- wurtzite InN (P63mc), -4.5% biaxial strain in the (10-10) plane, other dimensions held: PBEsol calculated E_gap 0.00 eV [measured: unstrained InN (P63mc): band gap 0.7 eV (photoluminescence)]
- GaSc2AlN4 (No. 10): PET-OMAD-S (machine-learned potential) lowest zone-center optical phonon frequency (negative if imaginary) 150.7 1/cm
- CoMoSi4 (Cmmm): PBE E_f -0.18 eV/atom
- WNb6 (No. 69), +1.2% uniaxial strain parallel to [100]: PBEsol lattice parameter a 3.284 Å, lattice parameter b 4.507 Å, c-axis length 32.54 Å, density 10.22 g/cm³, mean distance to the closest neighbouring atom 2.783 Å, minimum first-shell coordination distance d_min of W 2.775 Å
- HfTa2Nb2N5 (No. 107), (001) plane strained biaxially by +0.75%: SevenNet-0 (machine-learned potential) ΔE vs. the undeformed cell 1.913 meV/atom, average of the two in-plane principal stresses (tension taken as positive) 3.556 GPa
- YAlN2 (No. 156): PET-OMat-S+D3(BJ) (machine-learned potential) G_Hill 39.22 GPa, Hill-averaged Young's modulus 107.3 GPa, elastic tensor component C11 205.1 GPa, elastic tensor component C12 84.68 GPa, elastic tensor component C13 104.5 GPa, elastic tensor component C33 226.1 GPa
- Ge3SiO8 (R-3), +2.4% biaxial strain in the (0001) plane, other dimensions held: rev-vdW-DF2 calculated E_gap 0.97 eV
- SnGe2WO8 (No. 35): PBE (remark: doubtful: it includes the strain energy of another functional's geometry) E_f -1.60 eV/atom
- Zr2P2ClBr, nanosheet, strained -1% along both in-plane axes: AM05 (remark: doubtful) work function Φ 3.86 eV
- SnPb5Si2 (No. 8): PBE density of states within about 0.2 eV of the Fermi energy 0.252 states/eV per atom
- WSeTe (No. 187), biaxially strained by +1% in the (0001) plane, cell otherwise fixed: HSE06@PBE calculated smallest direct gap 0.931 eV
- NiCu3Al (No. 160): PBE density of states within about 0.2 eV of the Fermi energy 0.535 states/eV per atom, DOS spin polarization near EF -18.71 %, maximum atom-resolved spin moment 0.259 μ_B, ħω_p (directional average) 5.751 eV, in-plane Drude plasma frequency 5.944 eV, ωp ∥ c 5.343 eV